Computed values

* TiLi (space group Pm-3m, cubic): PBEsol net spin moment 0.14 μB/atom
* FeNi3B4 (space group Amm2, orthorhombic): SevenNet-l3i5 (machine-learned potential) (remark: doubtful: it relaxed to a cell whose proportions differ from the given one's by over 8%; without LO-TO splitting) ω_max(Γ) 769 cm^-1
* Cr2I2ClBr3, sheet: MS2 (remark: doubtful) electron band mass 6.75 mₑ
* CdSnTe3(11-20) surface (space group R3m, rhombohedral), 4.4 Å thick: r2SCAN (remark: doubtful: it includes the strain energy of another functional's geometry) surface formation energy 0.04 J/m2
* LaIrSi3 (space group I4mm, tetragonal), aluminum replacing silicon (5-fold site), 6.67% Al substitution: SCAN density of states within about 0.4 eV of the Fermi energy 0.288 states/eV per atom
* Si2CGe (space group R3m), neutral F interstitial, 28-atom cell, from the pure elements: RPBE (remark: doubtful: it includes the strain energy of another functional's geometry) defect formation energy -3.42 eV
* silver aluminum telluride (space group P3m1, trigonal): PET-MAD-S 1.6 (machine-learned potential) volume 31.3 Å³ per atom; vs measured: AgAlTe2 (I-42d): volume 29.31 Å³/atom (diffraction)
* Nb2AsP(010) surface (space group Imm2, orthorhombic), 3.4 Å thick: PBEsol (remark: doubtful: it includes the strain energy of another functional's geometry) surface formation energy 2.09 J/m2
* MgZnHg6SeSTe6 (space group R3m, rhombohedral): PBE (remark: doubtful: it includes the strain energy of another functional's geometry) alloy formation enthalpy from the R3m parent compounds Zn2Hg6SeSTe6 and Mg2Hg6SeSTe6 5.104 meV per atom
* bcc Fe (space group Im-3m), (001) surface, 7.1 Å film: EAM (force field) surface formation energy 1.79 J/m2; vs measured: Fe (α (bcc), Im-3m): mean surface energy 2.2 J/m²
* ZnPb3O4 (space group P4mm, tetragonal), indium replacing lead (site 3 of 3), 16.7% In substitution: PBEsol+D3 total spin magnetic moment of the cell 0.991 μ_B, maximum spin magnetic moment on a single atom 0.174 μ_B
* hafnium titanate(100) surface (space group Pmma, orthorhombic), 7.8 Å thick: PBE valence band maximum below the vacuum level 6.73 eV